Cr3GaHfSe8 (space group R3m)
functional: TPSSh
theoretical largest spacing between adjacent energy levels near the Fermi level: 0.485 eV
theoretical HOMO-LUMO gap: 0.485 eV
max. atomic spin moment m$_{s}$: 3.077 Bohr magnetons

magnesium telluride (MgTe) (space group R3m), bismuth atom occupying a tellurium lattice site (Bi$_\text{Te}$) (site 1 of 3), site fraction 1/21
functional: HSE06
theoretical largest spacing between adjacent energy levels near the Fermi level: 1.545 eV
theoretical HOMO-LUMO gap: 0.858 eV
total magnetization of the cell: 1 Bohr magnetons
max. atomic spin moment m$_{s}$: 0.322 Bohr magnetons
measured: undoped MgTe (phase not stated): band gap = 3.49 eV

copper zinc tin sulfide (Cu$_{2}$ZnSnS$_{4}$) (space group I-42m)
functional: revPBE0
theoretical largest spacing between adjacent energy levels near the Fermi level: 1.984 eV
theoretical HOMO-LUMO gap: 1.984 eV

magnesium mercury zinc telluride (MgHgZn$_{2}$Te$_{4}$) (space group R3m), indium atom occupying a zinc lattice site (In$_\text{Zn}$) (site 2 of 2), site fraction 1/8
functional: PBEsol
remark: doubtful
theoretical largest spacing between adjacent energy levels near the Fermi level: 0.293 eV

RbCl3 (space group P-1), Br substituting for Cl (site 2 of 3), 1 in 18
functional: PBEsol
theoretical largest spacing between adjacent energy levels near the Fermi level: 2.317 eV
theoretical HOMO-LUMO gap: 2.317 eV

RbK₅P₂ (space group No. 156)
functional: mBJ
theoretical largest spacing between adjacent energy levels near the Fermi level: 1.757 eV
theoretical HOMO-LUMO gap: 1.757 eV

Ga$_{3}$In$_{2}$P$_{3}$As$_{2}$ (space group Cm), magnesium atom occupying a gallium lattice site (Mg$_\text{Ga}$) (site 2 of 3), site fraction 1/9
functional: r²SCAN
theoretical largest spacing between adjacent energy levels near the Fermi level: 0.720 eV
theoretical HOMO-LUMO gap: 0.000 eV

CdC4N2H4Cl2 (space group C2/m), Te substituting for Cl, 1 in 4
functional: DD-r2SCANH
remark: doubtful
theoretical largest spacing between adjacent energy levels near the Fermi level: 2.959 eV

scandium bismuth aluminum oxide (ScBi$_{2}$AlO$_{6}$) (space group P2$_{1}$/c)
functional: HISS
theoretical largest spacing between adjacent energy levels near the Fermi level: 4.282 eV
theoretical HOMO-LUMO gap: 4.282 eV

NbOBrI$_{2}$ (space group C2), neutral vacant bromine site (Va$_\text{Br}$), 30-atom supercell
functional: rVV10
theoretical largest spacing between adjacent energy levels near the Fermi level: 0.893 eV
theoretical HOMO-LUMO gap: 0.000 eV

gallium niobium oxide (GaNbO$_{4}$) (space group C2/m), aluminum atom occupying a gallium lattice site (Al$_\text{Ga}$), site fraction 1/6
functional: r2SCAN+rVV10
remark: doubtful: the cell isn't fully relaxed
theoretical largest spacing between adjacent energy levels near the Fermi level: 4.035 eV
theoretical HOMO-LUMO gap: 4.035 eV

lithium palladium bromide (Li$_{2}$PdBr$_{6}$) (space group P-31m)
functional: HSE06+D3(BJ)
theoretical largest spacing between adjacent energy levels near the Fermi level: 2.021 eV
theoretical HOMO-LUMO gap: 2.021 eV

ZrGeO4 (space group C2/c), In substituting for Ge, 1 in 4
functional: r²SCAN
theoretical largest spacing between adjacent energy levels near the Fermi level: 4.390 eV
theoretical HOMO-LUMO gap: 0.000 eV

yttrium aluminum oxide (Y$_{4}$Al$_{4}$O$_{11}$) (space group Pm)
functional: r2SCAN+D3(BJ)
theoretical largest spacing between adjacent energy levels near the Fermi level: 2.572 eV
theoretical HOMO-LUMO gap: 2.285 eV

lutetium tungsten oxide (Lu$_{6}$WO$_{12}$) (space group R-3), sulfur atom occupying an oxygen lattice site (S$_\text{O}$) (next to 4 Lu), 4.17% S doping
functional: r²SCAN
theoretical largest spacing between adjacent energy levels near the Fermi level: 2.498 eV
theoretical HOMO-LUMO gap: 2.498 eV

BaYCuTe3 (space group Cmcm)
functional: PBEsol
theoretical largest spacing between adjacent energy levels near the Fermi level: 0.368 eV
theoretical HOMO-LUMO gap: 0.368 eV

palladium tin sulfide (PdSnS) (space group Pca2$_{1}$), neutral sulfur-on-palladium antisite (S$_\text{Pd}$), 24-atom supercell
functional: r²SCAN
theoretical largest spacing between adjacent energy levels near the Fermi level: 0.207 eV
theoretical HOMO-LUMO gap: 0.207 eV

BaSO$_{4}$ (space group Pnma)
functional: DD-r2SCANH
theoretical largest spacing between adjacent energy levels near the Fermi level: 10.37 eV
theoretical HOMO-LUMO gap: 10.37 eV

NaY2AgSe4 (space group P2/m), Cd substituting for Ag, 1 in 4
functional: HSE06
theoretical largest spacing between adjacent energy levels near the Fermi level: 2.056 eV
theoretical HOMO-LUMO gap: 0.000 eV

Ta$_{4}$Al$_{4}$Mg$_{8}$SeN$_{15}$ (space group P1)
functional: HISS
theoretical largest spacing between adjacent energy levels near the Fermi level: 3.237 eV
theoretical HOMO-LUMO gap: 1.527 eV
max. atomic spin moment m$_{s}$: 0.354 Bohr magnetons

silver chromium oxide (Ag$_{2}$Cr$_{2}$O$_{7}$) (space group C2/m), calcium atom occupying a silver lattice site (Ca$_\text{Ag}$), site fraction 1/6
functional: HSE06
theoretical largest spacing between adjacent energy levels near the Fermi level: 1.129 eV
theoretical HOMO-LUMO gap: 0.000 eV
total magnetization of the cell: 1 Bohr magnetons
max. atomic spin moment m$_{s}$: 0.418 Bohr magnetons

GaSe (space group P-6m2)
functional: HSE06+D3(BJ)
theoretical largest spacing between adjacent energy levels near the Fermi level: 1.855 eV
theoretical HOMO-LUMO gap: 1.855 eV
measured: band gap = 2.0 eV (300 K)

RhBiS (space group P213)
functional: HSE12
theoretical largest spacing between adjacent energy levels near the Fermi level: 1.114 eV
theoretical HOMO-LUMO gap: 1.114 eV

nickel tungsten oxide (NiWO$_{4}$) (space group P2/c), hafnium atom occupying a tungsten lattice site (Hf$_\text{W}$), site fraction 1/4
functional: HSE06
remark: not the ground state; doubtful: the cell isn't fully relaxed
theoretical largest spacing between adjacent energy levels near the Fermi level: 1.377 eV
theoretical HOMO-LUMO gap: 0.000 eV
total magnetization of the cell: 6 Bohr magnetons
max. atomic spin moment m$_{s}$: 1.721 Bohr magnetons
measured: undoped NiWO4 (wolframite, P2/c): band gap = 2.97 eV